DFT results

When a (10-10) film of Fe2Ge (about 11 Å thick) is calculated with PBEsol+DMFT, the largest lasting moment of a d shell in the paramagnet is 2.236 μB and the largest instantaneous moment of a d shell is 2.560 μB.
We ran vdW-DF2 on the (110) surface of Co2PtNi2Al5 [P4/mmm] (4.0 Å film) and found that its work function is 4.98 eV.
We ran HSEsol on a two-dimensional structure of ordered Sb$_2$S$_{0.5}$Te$_{2.5}$ [Cm, No. 8] (3-layer-thick film) (remark: doubtful) and found that its ionization potential is 4.51 eV.
When the SrRu$_2$Ge$_2$(101) surface [I4/mmm, No. 139] (4.0 Å thick film) is calculated with WC (remark: doubtful: it includes the strain energy of another functional's geometry), the surface energy is 1.71 J/m².
When substitutional cobalt on the palladium site (Co$_{\mathrm{Pd}}$) in Zr$_2$Pd$_2$InSb [I-42d, No. 122] (sublattice concentration 1/8) is calculated with HSE06 (remark: doubtful: it includes the strain energy of another functional's geometry), the substitution energy is 1.79 eV.
We ran PBEsol on the FeSb$_2$O$_6$(100) surface [P4$_2$/mnm, No. 136] (7.0 Å thick film) and found that its density of states within about 0.2 eV of the Fermi level is 0.227 states/eV per atom.
We ran vdW-DF-cx on the BaPdSn$_3$(100) surface [I4mm, No. 107] (7.3 Å thick film) (remark: doubtful: it includes the strain energy of another functional's geometry) and found that its surface energy is 0.85 J/m².
When Ta substituting for Zr in ZrSnPtS6 [P3m1] (1 in 4) is calculated with r2SCAN+D3(BJ)-ATM, the substitution energy is 2.03 eV.
When the Sc$_6$O$_5$(010) surface [C2/m, No. 12] (9.4 Å thick film) is calculated with HSE06, the density of states within about 0.2 eV of the Fermi level is 0.455 states/eV per atom.
We ran MACE-MPA-0 (machine-learned potential) on the Co$_2$AgCu(100) surface [I4/mmm, No. 139] (8.9 Å thick film) and found that its surface energy is 1.26 J/m².
We ran PBEsol on Fr2PtH2 [I4/mmm] (remark: without LO-TO splitting) and found that its highest zone-center phonon frequency is 1971 cm⁻¹.
We ran r2SCAN on Si substituting for In (site 1 of 2) in Cu2ZnIn2S5 [P1] (1 in 8) and found that its lattice constant a is 3.897 Å, its lattice constant b is 5.435 Å, its lattice constant c is 10.31 Å, its mean distance from the doped site to its 4 nearest neighbours is 2.179 Å and its change in volume per atom is -1.159 %.
We ran PET-MAD-S 1.6 (machine-learned potential) on the Ti$_2$PtSi$_2$(100) surface [P4/mbm, No. 127] (9.3 Å thick film) and found that its surface energy is 2.10 J/m².
We ran r2SCAN on the Zr$_3$Ti$_2$Zn(110) surface [P4/mmm, No. 123] (6.4 Å thick film) and found that its mean distance to the nearest neighbour is 2.867 Å, its distance between the film's outermost nuclei is 4.470 Å and its shortest distance between two atoms is 2.820 Å.
We ran r2SCAN on the Fr$_3$OI(10-10) surface [P6$_3$/mmc, No. 194] (21.1 Å thick film) and found that its ionization potential is 3.27 eV.
When Ni$_6$TiSi$_3$Ge [Amm2, No. 38] is calculated with MACE-MPA-0 (machine-learned potential), the volume is 12.3 Å³ per atom.
When the (0001) surface of MoPt3Pd3 [P63/m] (6.7 Å film) is calculated with vdW-DF3-opt2, the surface energy is 2.03 J/m².
We ran vdW-DF-cx on the L1₂-ordered Pd$_3$Ag(111) surface (4.5 Å thick film) (remark: doubtful) and found that its density of states within about 0.2 eV of the Fermi level is 1.492 states/eV per atom.
We ran PBEsol on the InSn$_2$Te$_4$(110) surface [I-42d, No. 122] (3.7 Å thick film) and found that its mean distance to the nearest neighbour is 2.808 Å, its distance between the film's outermost nuclei is 3.194 Å and its shortest distance between two atoms is 2.797 Å.
We ran HSE06 on a neutral lithium-on-rhenium antisite (Li$_{\mathrm{Re}}$) in LiNbO3-type LiReO$_3$ (supercell size: 40 atoms, reference: pure elements) (remark: doubtful: it includes the strain energy of another functional's geometry) and found that its formation energy is -3.13 eV.
We ran MS-B86bl on a neutral gallium-on-zirconium antisite (Ga$_{\mathrm{Zr}}$) (site 3 of 4) in Zr$_8$Ga$_4$CN$_3$ [P-3m1, No. 164] (supercell size: 48 atoms, reference: pure elements) (remark: doubtful: it includes the strain energy of another functional's geometry) and found that its formation energy is 2.89 eV.
When Y$_4$ZnAl$_3$ [P4/mmm, No. 123] is calculated with HSE06, the elastic constant C33 is 79.38 GPa, the elastic constant C44 is 70.36 GPa and the Poisson's ratio (Hill average) is 0.254.
We ran r2SCAN on the (010) surface of LaYNiCu [Amm2] (11.3 Å film) and found that its mean distance to the nearest neighbour is 2.717 Å, its distance between the film's outermost nuclei is 9.530 Å and its shortest distance between two atoms is 2.550 Å.
We ran MACE-MPA-0 (machine-learned potential) on substitutional mercury on the gallium site (Hg$_{\mathrm{Ga}}$) in Ti$_3$Pt$_2$Ga [P4/mmm, No. 123] (sublattice concentration 1/4) and found that its substitution energy is 1.25 eV.
When Ag substituting for Pd (next to 2 Mg, 4 Mn and 6 Pd) in MgMn2Pd5 [C2/m] (1 in 20) is calculated with BEEF-vdW, the density of states within about 0.4 eV of the Fermi level is 0.404 states/eV per atom, the net spin moment of the cell is 0.070 μB and the largest spin moment on one atom is 3.874 μB.
When the MoNi$_2$Al(110) surface [P4/mmm, No. 123] (3.8 Å thick film) is calculated with MS-B86bl, the work function is 4.31 eV.
We ran r2SCAN+rVV10 on HfTe3 [P21/m] and found that its lattice constant a is 5.903 Å, its lattice constant b is 3.905 Å, its lattice constant c is 10.16 Å and its β of the conventional cell is 97.88 °. Experiment gives HfTe3 (P21/m) a = 5.88, b = 3.9, c = 10.063 Å (monoclinic ZrSe3-type, 295 K, powder XRD, on the paper's own axes).
When GeSi$_6$C [Pmm2, No. 25] is calculated with GFN1-xTB (tight binding), the density of states within about 0.4 eV of the Fermi level is 0.103 states/eV per atom.
We ran r2SCAN on the ordered Zr$_{0.5}$Ti$_{0.5}$As(11-20) surface [P6$_3$mc, No. 186] (3.7 Å thick film) and found that its density of states within about 0.2 eV of the Fermi level is 0.551 states/eV per atom.
When the Ta$_2$MoGe$_2$Si$_4$(001) surface [C2, No. 5] (13.2 Å thick film) is calculated with r2SCAN, the density of states within about 0.2 eV of the Fermi level is 0.556 states/eV per atom.
When the Ir$_3$Co(11-20) surface [R-3m, No. 166] (4.0 Å thick film) is calculated with PBEsol, the surface energy is 3.20 J/m².
We ran PET-OMat-S (machine-learned potential) on V2PdAgS4 [P-3m1] and found that its bulk modulus is 94 GPa.